Simulation summary

Task: estimate the DFT-PBE result for GaLuO3 (#194).
Answer: formation energy -2.68 eV/atom

Q: What does PET-MAD-S 1.6 (machine-learned potential) give for CuAu-I ordered As2GaIn (#115)?
A: The volume is 25.6 Å³/atom.

Q: What does DFT-PBEsol give for Al3AsNP (#156) (+2% biaxial strain in (0001), no Poisson relaxation) (remark: without LO-TO splitting)?
A: The highest zone-center phonon frequency is 653 cm-1.

Task: estimate the TPSS result for Si5Sn (#156) (-2.4% biaxial strain parallel to (0001)).
Answer: energy relative to the unstrained cell 14.49 meV/atom and mean in-plane stress, positive in tension -4.111 GPa

Q: What does HSEsol give for anti-La2O3-type Mg3Sb2 (-0.75% biaxial strain parallel to (0001))?
A: The calculated smallest direct gap is 1.850 eV.

Task: estimate the DFT-PBE result for Al3Ga5N8 (#8) (-2.4% biaxial strain parallel to (001)).
Answer: longest distance from N to its first shell of neighbours 1.974 Å and strain normal to the (001) plane 1.111 %

Task: estimate the HSE06@PBE result for O5SbTa (#65) (pressurized to 20 GPa).
Answer: calculated band gap 2.80 eV

Task: estimate the SevenNet-0 (machine-learned potential) result for Bi2Se2Te (#119).
Answer: volume 37.1 Å³/atom
As measured, Bi2Se2Te (R-3m) has a volume of 29.43 Å³/atom (diffraction).

Task: estimate the DFT-PBE result for C4Fe4Ho (#137).
Answer: lattice constant a 4.849 Å and lattice constant c 6.910 Å

Q: What does LAK give for HfSi4Zr3 (#6) (with the lattice vectors of HfTi3Si4)?
A: The density of states within about 0.2 eV of the Fermi level is 0.193 states/eV per atom.

Task: estimate the DFT-PBE result for Ge2SiSn (#166) (+1.5% biaxial strain parallel to (0001)).
Answer: density of states within about 0.2 eV of the Fermi level 0.163 states/eV per atom, energy relative to the unstrained cell 3.637 meV/atom and mean in-plane stress, positive in tension 1.506 GPa

Task: estimate the HSEsol result for C2SiTi (#156).
Answer: calculated band gap 1.66 eV

Task: estimate the DFT-PBE result for La2ScAlO6 (P4/mmm) (remark: doubtful).
Answer: hole mass (harmonic mean over directions) 0.772 m_e

Task: estimate the DFT-PBE result for Cr2Ga3Hf3 (#193).
Answer: largest spin moment on one atom 1.570 μB

Task: estimate the SevenNet-0 (machine-learned potential) result for α-MnO4S (+2.4% [010] uniaxial strain).
Answer: volume 12.9 Å³/atom
As measured, unstrained MnO4S (Cmcm) has a volume of 12.09 Å³/atom (diffraction).

Task: estimate the DFT-PBE result for O2Si (#155).
Answer: volume 16.4 Å³/atom
Experimentally, O2Si (P3121) has a volume of 12.56 Å³/atom (diffraction).